Calculated properties

zinc-blende InSb (F-43m) by DFT (PBEsol) => volume 34.7 Å^3/atom [experimental value: volume = 33.98 Å³/atom (diffraction)]